| Crystal | Symmetry | Functional | Cell volume per atom [Å³/atom] | measured |
|---|---|---|---|---|
| RuP4 | C2221 | GGA-PBEsol | 15.2 | RuP4 (P-1): volume = 15.44 Å³/atom (diffraction) |
| Nb5Mo | Cmmm | TM | 17.4 | - |